How well do first-principles methods describe NaCaBe2(BO3)2F (Cc)?

Volume
- measured: 10.10 Å³/atom (293 K, diffraction)
- calculated, r2SCAN: 10.08 Å³/atom
- calculated, the RPA on the volume (on PBEsol's orbitals): 10.16 Å³/atom
- calculated, r2SCANh: 10.02 Å³/atom